Compound; Space group; Case; measured; Theory; Result
tetragonal Ti4Co5Pt; P4/mmm, no. 123; +1% biaxial strain in the (001) plane; -; PBEsol; D(E) averaged from about 0.2 eV below to about 0.2 eV above E_F 0.974 states/eV per atom
rhombohedral Fe2O3; R-3c, no. 167; +2% uniaxial strain along [11-20]; unstrained Fe2O3 (R-3c): ordered moment = 4.22 μB (powder, for Fe, neutron diffraction); PBEsol; "D(E) averaged from about 0.2 eV below to about 0.2 eV above E_F 0.831 states/eV per atom; spin polarization near the Fermi level -80.95 %; largest atomic spin magnetic moment 0.974 μ_B"
Ga; Cmce; +1.2% biaxial strain in the (100) plane; -; PBEsol; "D(E) averaged from about 0.2 eV below to about 0.2 eV above E_F 0.205 states/eV per atom; energy relative to the unstrained structure 1.846 meV atom⁻¹; average in-plane stress (tensile positive) 1.129 GPa"
monoclinic Ir4ZnAlB4; C2/m, no. 12; -; -; vdW-DF2; D(E) averaged from about 0.2 eV below to about 0.2 eV above E_F 0.208 states/eV per atom